compound & space group & case & theory & remark & result & observed \\
\hline
Hf$_{4}$Ru$_{7}$Si$_{6}$ & Im$\bar{3}$m, #229 & neutral Vac$_{Ru}$ defect (6-fold site), 34-atom cell & vdW-DF2 & - & D(E) averaged from about 0.4 eV below to about 0.4 eV above E$_{F}$ 0.735 states/eV per atom & - \\
La8Ge5Sb & I-4 & neutral Sb-on-Ge antisite (site 2 of 2), 28-atom cell & HSE06 & - & D(E) averaged from about 0.4 eV below to about 0.4 eV above E$_{F}$ 0.558 states/eV per atom & - \\
SrCo$_{4}$Ge$_{6}$ & - & (001) slab, about 8 Å thick (on the ordered crystal's own axes), with Pb for the outermost Ge & vdW-DF-cx & - & workfunction 4.35 eV & - \\
B4As3P & P63mc & - & PET-MAD-S 1.6 (machine-learned potential) & - & bulk elastic modulus 139 GPa & - \\
Ag$_{9}$Cu & Pmmm, #47 & - & r2SCAN+D3(BJ)-ATM & - & calculated energy gap 0.00 eV & - \\
ordered Cs$_{0.5}$Rb$_{0.5}$Ag$_{3}$Te$_{1.5}$S$_{0.5}$ & Cm, #8 & - & HISS+SOC & - & calculated energy gap 2.64 eV & - \\
Sr$_{2}$Au$_{5}$Al$_{5}$ & Pmmm, #47 & Ga$_{Al}$ defect (next to 3 Al and 5 Au), 1 in 10 & r2SCAN & - & energy of substitution 0.23 eV & - \\
La$_{2}$NiSb & Pnma, #62 & (010) surface, 6.7 Å film & PBEsol & - & surface energy 1.13 J/m² & - \\
Pd$_{5}$Ag & C2/m, #12 & - & r2SCAN & - & unit-cell parameter a 4.833 Å; cell parameter along the b axis 8.340 Å; unit-cell edge length c 4.837 Å; ρ 11.59 g/cm^3; average nearest-neighbour interatomic distance 2.766 Å; average nearest-neighbor distance around Ag (CN = 12) 2.789 Å & - \\
ScNbSi & P4/nmm, #129 & neutral Nb$_{Sc}$ defect, 24-atom cell, from the pure elements & PET-MAD-S 1.6 (machine-learned potential) & - & defect formation enthalpy ΔH$_{f}$ 0.51 eV & - \\
Ba$_{4}$PBiO & I4mm, #107 & (100) surface, 10.2 Å film & r2SCAN & - & electron affinity χ 1.41 eV & - \\
Hg2Zn3Se5 & Imm2 & (100) surface, 4.1 Å film & LDA & - & valence band maximum below the vacuum level 5.84 eV & - \\
V$_{4}$ZnC$_{2}$S & P$\bar{6}$m2, #187 & (11$\bar{2}$0) surface, 6.0 Å film & N12 & - & calculated energy gap 0.00 eV & - \\
MnAl$_{12}$ & Im$\bar{3}$, #204 & Co$_{Mn}$ defect, 1 in 4 & r2SCAN+rVV10 & - & D(E) averaged from about 0.4 eV below to about 0.4 eV above E$_{F}$ 0.281 states/eV per atom & - \\
HgSbTeI & Cm, #8 & (010) surface, 8.5 Å film & LDA & - & electron affinity χ 4.35 eV & - \\
Mg$_{2}$ZnN$_{2}$ & C2/m, #12 & (100) surface, 18.5 Å film & PBEsol & - & valence band maximum below the vacuum level 4.45 eV & - \\
CaMg$_{5}$Se$_{6}$ & C2/m, #12 & neutral Ca$_{Mg}$ defect (site 2 of 3), 36-atom cell, from the pure elements & MACE-MPA-0 (machine-learned potential) & - & defect formation enthalpy ΔH$_{f}$ -1.43 eV & - \\
NaAlAsO$_{4}$F & C2/c, #15 & (010) surface, 8.5 Å film & PBEsol & - & calculated smallest valence-to-conduction band gap at the same k-point 0.184 eV & - \\
Pt$_{10}$CuAg & Cm, #8 & - & EAM (force field) & - & average volume per atom 14.9 Å³/atom & - \\
Sr$_{2}$HfPbO$_{6}$ & P2$_{1}$/c, #14 & (010) surface, 5.9 Å film & vdW-DF-C09 & - & valence band maximum below the vacuum level 4.90 eV & - \\
SrBiO$_{2}$Br & P2$_{1}$/m, #11 & (110) surface, 10.8 Å film & HSE06 & - & calculated energy gap 4.27 eV & - \\
ordered Hf$_{0.75}$Ti$_{0.25}$SSe & - & isolated sheet & LDA & - & calculated max. energy gap near E$_{F}$ 0.278 eV; calculated E$_{LUMO}$ − E$_{HOMO}$ 0.278 eV & - \\
CaScHf$_{2}$N$_{4}$ & Imma, #74 & (110) surface, 4.6 Å film & PBEsol & - & workfunction 2.34 eV & - \\
IrInO4 & I41md & neutral Ir vacancy, 24-atom cell & PBEsol & - & D(E) averaged from about 0.4 eV below to about 0.4 eV above E$_{F}$ 0.558 states/eV per atom & - \\
L21 MnRu$_{2}$Sb & - & - & HSE06 & - & D(E) averaged from about 0.4 eV below to about 0.4 eV above E$_{F}$ 0.374 states/eV per atom; spin polarization around the Fermi energy 63.09 %; largest atomic spin magnetic moment 4.157 μ_B & ordered moment 4.4 μB (for Mn, neutron diffraction) \\
Zn$_{3}$Se$_{2}$Te & I$\bar{4}$m2, #119 & - & HSE06 & - & calculated energy gap 1.98 eV & - \\
TaNi$_{6}$In & P4/mmm, #123 & Ag$_{Ni}$ defect (next to 2 In, 8 Ni and 2 Ta), 1 in 24 & PBEsol & - & D(E) averaged from about 0.4 eV below to about 0.4 eV above E$_{F}$ 0.427 states/eV per atom & - \\
Rh$_{4}$NiSi$_{2}$ & R$\bar{3}$m, #166 & As$_{Si}$ defect, 1 in 8 & HSE06 & doubtful: it includes the strain energy of another functional's geometry & energy of substitution 0.69 eV & - \\
NbRuNiAl & I-4m2 & (100) surface, 8.0 Å film & r2SCAN & - & surface energy 2.40 J/m² & - \\
Rb$_{2}$KCu$_{3}$P$_{2}$ & R$\bar{3}$m, #166 & - & PBEsol & - & hole eff. mass (directional harmonic avg.) 1.100 m₀; isotropic shear modulus μ (Hill approximation) 9.50 GPa; polycrystalline Young's modulus (Hill) 25.54 GPa; elastic stiffness constant C$_{11}$ 43.32 GPa; elastic stiffness constant C$_{12}$ 12.85 GPa; elastic stiffness constant C$_{13}$ 21.26 GPa & - \\
L10 AuCu & P4/mmm & Mo substituting for Au, 1 in 16 & r2SCAN & - & D(E) averaged from about 0.4 eV below to about 0.4 eV above E$_{F}$ 0.363 states/eV per atom & - \\
Ca$_{2}$Pb$_{3}$As$_{3}$O$_{12}$Br & P6$_{3}$/m, #176 & - & HISS & - & average volume per atom 15.5 Å³/atom & - \\